Computed values

* zinc blende indium mononitride(1 1 0) slab, 8.9-Å-thick slab: PBE+D4 E_vac − E_VBM 5.2 eV
* zinc-blende GaP (space group F-43m), (110) surface, 5.8 Å film: HSE06 E_vac − E_VBM 5.8 eV; vs observed: ionisation energy = 6.01 eV ((110) face)
* Pt3SSe5 (space group No. 146), 2D sheet, 1 ML: LDA (remark: doubtful) E_vac − E_VBM 6.1 eV
* wurtzite beryllium telluride(11-20) slab, 4.0-Å-thick slab: HSE06 E_vac − E_VBM 6.5 eV
* ordered Ge0.25Si0.75(11-20) slab (space group No. 160), H-capped slab of thickness 7.8 Å: BLYP E_vac − E_VBM 4.5 eV
* lead tin iodide (PbSnI6) (space group No. 146), 2D sheet, 1 ML: r2SCAN+D3(BJ) E_vac − E_VBM 6.5 eV
* SnS (space group Pnma), (010) surface, 6.0 Å film: LDA E_vac − E_VBM 5.2 eV; vs observed: SnS (Pnma): ionisation energy = 4.71 eV (single crystal, 300 K, XPS)
* γ-YPS(0 1 0) slab (space group No. 14), 5.4-Å-thick slab: AM05 E_vac − E_VBM 5.9 eV